Mg3Hf2TiN6 (magnesium hafnium titanium nitride), (100)-oriented film, ca. 13 Å thick, in the ordered crystal's own setting, outermost Mg sites occupied by Zn by GW (G₀W₀@r²SCAN) → calculated smallest direct gap 2.433 eV
LaYS3 (lanthanum yttrium sulfide) in P2_1/m, (100) surface, thickness t = 15.6 Å by DFT (r2SCAN) → calculated smallest direct gap 1.481 eV
Mg2ZnN2 (magnesium zinc nitride) in I4/mmm by GAM (remark: doubtful: the gap is so narrow that the bands may be crossed or inverted) → calculated smallest direct gap 0.234 eV
HfSeTe in P21/m, sheet, 1 layer by HSEsol → calculated smallest direct gap 0.645 eV
(010) Ag2TlAsS4 surface in I222, thickness t = 6.8 Å by hybrid DFT (HSE06) → calculated smallest direct gap 2.620 eV
MgPb2S3 (magnesium lead sulfide) in Immm, (100) surface, thickness t = 7.9 Å by hybrid DFT (HSE06) → calculated smallest direct gap 2.575 eV
YFBr2 in Immm, sheet, 3 layers by HSEsol → calculated smallest direct gap 5.016 eV
In3Al2AsSb4 in C2 by DFT (LDA) → calculated smallest direct gap 0.165 eV
GaNbO4 (gallium niobium oxide) in P2/c, (010) surface, thickness t = 11.1 Å by GW (G₀W₀@PBEsol) → calculated smallest direct gap 4.727 eV
InAl2B2As5 in Cm, (010) surface, 5.6 Å film by DFT (r2SCAN) → calculated smallest direct gap 0.437 eV
RbScO2 (rubidium scandium oxide) in I-42d by HISS → calculated smallest direct gap 5.743 eV, hole mass (harmonic mean over directions) 1.841 m_e
(100) Sr3AsSb surface in Pmmn, thickness t = 9.5 Å by hybrid DFT (HSE06) → calculated smallest direct gap 0.835 eV
FrTl2Cl3 (francium thallium chloride) in I4/mmm, (100) surface, thickness t = 4.7 Å by N12-SX → calculated smallest direct gap 4.694 eV
(11-20) BaLaNO surface in R3m, thickness t = 11.3 Å by HISS → calculated smallest direct gap 1.911 eV
Ti-Nb-W-Al compound TiNbWAl in F-43m by DFT (r2SCAN) (remark: doubtful: the gap is so narrow that the bands may be crossed or inverted) → calculated smallest direct gap 0.154 eV
Al2NP in Cm by DFT (LDA) (remark: doubtful: the gap is so narrow that the bands may be crossed or inverted) → calculated smallest direct gap 0.145 eV
(010) Cd4ZnSeTe4 surface in Cm, thickness t = 6.7 Å by DFT (LDA) → calculated smallest direct gap 1.453 eV
NaAg2Cl3 (sodium silver chloride) in I4/mmm, (110) surface, thickness t = 11.0 Å by hybrid DFT (HSE06) → calculated smallest direct gap 3.587 eV
MgZn2O3 (magnesium zinc oxide) in C222_1 by hybrid DFT (HSE06) → calculated smallest direct gap 3.245 eV [expt.: MgZn2O3 (alloy, P63mc): band gap = 3.99 eV (film, optical transmission)]
BaCuSeF in P4/nmm by hybrid DFT (HSE06) → calculated smallest direct gap 2.605 eV [expt.: band gap = 3.0 eV (P4/nmm, 298 K, bulk, undoped)]
(11-20) Ca2Au2PSb surface in P3m1, thickness t = 4.4 Å by HSE12s → calculated smallest direct gap 1.051 eV
HgIn2PbCl4 in C2/m, (010) surface, 4.3 Å film by hybrid DFT (HSE06) → calculated smallest direct gap 3.625 eV
CsCdAs, (100) film, about 9 Å thick (on the ordered crystal's own axes), with Bi for the outermost As by DFT (r2SCAN) → calculated smallest direct gap 0.439 eV
ordered Sr0.8Ca0.2S in I4/mmm by optB88-vdW → calculated smallest direct gap 2.804 eV
Cd4HgS4Se in Imm2, (010) surface, 6.3 Å film by hybrid DFT (HSE06) → calculated smallest direct gap 2.119 eV
(100) B2NP surface in Pmn2_1, thickness t = 4.3 Å by HISS → calculated smallest direct gap 2.176 eV
(100) SrB2C2 surface in P4/mbm, thickness t = 8.1 Å by hybrid DFT (HSE06) → calculated smallest direct gap 2.240 eV
MgHg2Se3 (magnesium mercury selenide) in Imm2, (010) surface, thickness t = 12.9 Å by HSEsol → calculated smallest direct gap 1.551 eV
Sr2RuH6 in Fm-3m, (110) surface, 8.0 Å film by HISS → calculated smallest direct gap 3.333 eV
(100) CsK2AsO4 surface in I-42m, thickness t = 12.7 Å by HSE03 → calculated smallest direct gap 4.196 eV
(001) Ca2GeS4 surface in Fddd, thickness t = 11.3 Å by HISS+SOC → calculated smallest direct gap 3.789 eV
Cs2AgNbS4 (cesium silver niobium sulfide) in Fddd, (010) surface, thickness t = 14.1 Å by DFT (PBEsol) → calculated smallest direct gap 1.779 eV